We ran PBE on Co₆Ge₆Zr (space group P6/mmm, #191) (biaxial ε_∥ = +3%, (0001) plane) and found that its volume is 13.9 Å³/atom. In the lab, unstrained Co6Ge6Zr (P6/mmm) shows a volume of 13.32 Å³/atom (diffraction).
When Li₄O₄Ti (space group Cmcm, #63) (applied [001]–[010] shear of +2.25%) is calculated with HSE06, the theoretical band-gap energy is 6.43 eV.
We ran LDA on CoRh (space group P4/mmm, #123) and found that its volume is 11.5 Å³/atom.
We ran r2SCAN on CNbSiTa (space group R3m, #160) (at 5 GPa) and found that its dilatation ΔV/V is -2.335 %.